NaGa3Te5 (R32): calculated and measured properties

Volume. Experiment gives 30.28 Å³/atom (diffraction). Calculations give 30.57 Å³/atom with r²SCAN+rVV10.